Simulation summary

[PBE+D3(BJ)] SnSSe [Cm, #8], freestanding sheet, N = 2 layers: theoretical band gap = 0.76 eV; vs lab value: SnSSe (alloy, P-3m1): band gap 1.59 eV (nanostructure, diffuse reflectance)
[r2SCAN+D3(BJ)] TiSnTaS6 [R3, #146], freestanding sheet, layer number N = 1: theoretical band gap = 0.00 eV
[GW (G0W0@PBE)] BN [F-43m]: theoretical band gap = 5.98 eV; vs lab value: band gap 6.4 eV (cubic)
[HSE] (11-20) lanthanum copper oxysulfide surface [P-6m2, #187], 4.0 Å thick layer: theoretical band gap = 3.24 eV; vs lab value: bulk LaCuOS (ZrCuSiAs type, P4/nmm): band gap 3.1 eV
[rev-vdW-DF2] TaNbN [P3m1], (11-20) surface, 6.2 Å film: theoretical band gap = 0.00 eV
[GGA-PBEsol] (110) B3 aluminium phosphide surface, 9.7 Å thick layer: theoretical band gap = 0.90 eV; vs lab value: bulk AlP (F-43m): band gap 2.45 eV (300 K, indirect absorption edge)
[r2SCAN+rVV10] tetragonal Fe2As [P4/nmm], (100) surface, 3.7 Å film: theoretical band gap = 0.00 eV; vs lab value: bulk Fe2As (P4/nmm): band gap 0 eV (metallic, no gap)
[WC] (110) c-elemental silicon surface, H-passivated thin film, t = 9.6 Å: theoretical band gap = 0.94 eV; vs lab value: bulk Si (Fd-3m): band gap 1.17 eV (0 K)
[PBE+D3(BJ)] WMoSe4 [Pmma, #51]: theoretical band gap = 0.75 eV; vs lab value: Mo0.5W0.5Se2 (monolayer, P63/mmc): optical gap 1.65 eV (monolayer, 12 K, photoluminescence)
[PBEsol+D3] Ga4AlPAs4 [Imm2], (100) surface, 6.0 Å film: theoretical band gap = 0.34 eV
[HSEsol] zircon-type BNbO4: theoretical band gap = 4.20 eV
[WC] Sn3SiGe4 [P-43m, #215]: theoretical band gap = 0.00 eV
[AM05] palladium monoselenide [P6_3/mmc, #194]: theoretical band gap = 0.00 eV; vs lab value: PdSe (P42/m): band gap 0.2 eV (thermal gap)
[GGA-PBEsol] ScInN2 [P4/mmm, #123]: theoretical band gap = 0.60 eV
[GGA-PBE] (001) TiSiGe surface [P2/c, #13], 9.0 Å thick layer: theoretical band gap = 0.00 eV
[HSE06@PBE] CdTeMoO6 [P-42_1m, #113]: theoretical band gap = 4.55 eV; vs lab value: band gap 3.59 eV (tetragonal)
[RPBE] TiNbSi4 [F222, #22]: theoretical band gap = 0.00 eV
[DFT-LDA] ZrSSe [P3m1, #156], freestanding sheet, layer number N = 1: theoretical band gap = 0.53 eV; vs lab value: bulk ZrSSe (alloy, P-3m1): band gap 1.32 eV (optical absorption)
[r²SCAN] Ti2N2O [Cmc2_1, #36]: theoretical band gap = 2.44 eV
[PBE0@PBE] YAlTaNbO8 [P2, #3]: theoretical band gap = 6.01 eV
[HSE] (11-20) PbSnSSe surface [R3m, #160], 8.5 Å thick layer: theoretical band gap = 1.59 eV
[LDA+U] (11-20) MnZnOTe surface [P3m1, #156], 5.9 Å thick layer: theoretical band gap = 1.23 eV
[HSE06@PBE] In5GaTe2Se4, freestanding sheet: theoretical band gap = 2.11 eV
[HSE06@PBE] Zn2PI [R3m, #160]: theoretical band gap = 1.78 eV